Simulation summary

Calculations on ZrNb₂Se₄Te₂ (P3m1) with rVV10 yield a formation enthalpy of -0.77 eV per atom.
With GGA-PBEsol, we obtain for K3ScBr6 (C2/m) a formation enthalpy of -1.88 eV per atom.
Calculations on Mg₂AlGaAs₂O₂ (Pc) with GGA-PBEsol yield a formation enthalpy of -1.36 eV per atom.
With DFT-LDA, we obtain for Sc₂MnNiAu₈ (I4/mmm) (remark: doubtful: it includes the strain energy of another functional's geometry) a formation enthalpy of -0.33 eV per atom.
With AM05, we obtain for Sc₄In₂CN (P-3m1) (remark: doubtful: it includes the strain energy of another functional's geometry) a formation enthalpy of -0.90 eV per atom.
With SCAN+rVV10, we obtain for HfTiSe₄ (Pmn2₁) (remark: doubtful: it includes the strain energy of another functional's geometry) a formation enthalpy of -1.17 eV per atom.
Calculations on SrIn4Bi2 (C2/m) with r2SCAN meta-GGA yield a formation enthalpy of -0.25 eV per atom.
With MACE-MPA-0 (machine-learned potential), we obtain for NbRu₂In (Fm-3m) a formation enthalpy of -0.26 eV per atom.
With GGA-PBEsol, we obtain for Fr₂In₂I₃Br (Pm) a formation enthalpy of -1.09 eV per atom.
With HSE06 hybrid DFT, we obtain for SiGe₉ (Cm) a formation enthalpy of 0.01 eV per atom.
With r2SCAN+D3(BJ), we obtain for VReS₃Te (P3m1) a formation enthalpy of -0.61 eV per atom.
With WC, we obtain for K₂NaH₂F (Cm) (remark: doubtful: it includes the strain energy of another functional's geometry) a formation enthalpy of -1.01 eV per atom.
With MACE-MPA-0 (machine-learned potential), we obtain for InGa₆As₄Sb₃ (Cm) a formation enthalpy of -0.22 eV per atom.
Calculations on BeZn₃STe₃ (R3m) with PET-MAD-S 1.6 (machine-learned potential) yield a formation enthalpy of -0.64 eV per atom.
Calculations on ZrAgPdAl (F-43m) with r2SCAN meta-GGA yield a formation enthalpy of -0.52 eV per atom.
With WC, we obtain for ZrTiOSe (P-6m2) (remark: doubtful: it includes the strain energy of another functional's geometry) a formation enthalpy of -1.77 eV per atom.
Calculations on Li₃PO₄ (trilithium phosphate) (I-42m) with GGA-PBEsol yield a formation enthalpy of -2.44 eV per atom. Measurements on Li3PO4 (Pmn21) find a formation enthalpy of -2096 kJ/mol (powder, 298.15 K, evaluated thermochemical data).
Calculations on CuYIn (P63/mmc) with HSE06 hybrid DFT yield a formation enthalpy of -0.46 eV per atom.
Calculations on Pb2Ge3Si3 (Pm) with GGA-PBEsol yield a formation enthalpy of 0.24 eV per atom.
With r2SCAN+D3(BJ), we obtain for SrCa₃P₂ (R-3m) a formation enthalpy of -1.01 eV per atom.
With HSE06 hybrid DFT, we obtain for La₂Lu₃ZrGa₄ (C222) a formation enthalpy of -0.49 eV per atom.
With PET-OMAD-S (machine-learned potential), we obtain for KTlS₃ (Cmc2₁) a formation enthalpy of -0.53 eV per atom.
Calculations on Li₂MgGeS₂Se₂ (C2) with PET-OMAD-S (machine-learned potential) yield a formation enthalpy of -0.97 eV per atom.
With N12, we obtain for Sc₃InGa₂N₆ (Pmmm) a formation enthalpy of -0.73 eV per atom.
Calculations on SnPb₃Ge₄ (P3m1) with GGA-PBEsol yield a formation enthalpy of 0.25 eV per atom.
Calculations on Cr₂MoVN₄ (P3m1) with DFT-LDA yield a formation enthalpy of -1.03 eV per atom.
With rMS-RPBEl, we obtain for ScInO (R-3m) (remark: doubtful: it includes the strain energy of another functional's geometry) a formation enthalpy of -1.96 eV per atom.
With AM05, we obtain for W2CoCu (Pmm2) a formation enthalpy of 0.20 eV per atom.
With PET-OMAD-S (machine-learned potential), we obtain for TaNbCu3Ag3 (P4mm) a formation enthalpy of 0.23 eV per atom.
Calculations on MnPt2 (Immm) with MACE-MPA-0 (machine-learned potential) (remark: not the ground state) yield a formation enthalpy of -0.31 eV per atom.
Calculations on Ag₂SeI₄ (I4/m) with MACE-MPA-0 (machine-learned potential) yield a formation enthalpy of -0.26 eV per atom.
With SevenNet-l3i5 (machine-learned potential), we obtain for Cu₃Rh₂Pt (P3m1) a formation enthalpy of 0.02 eV per atom.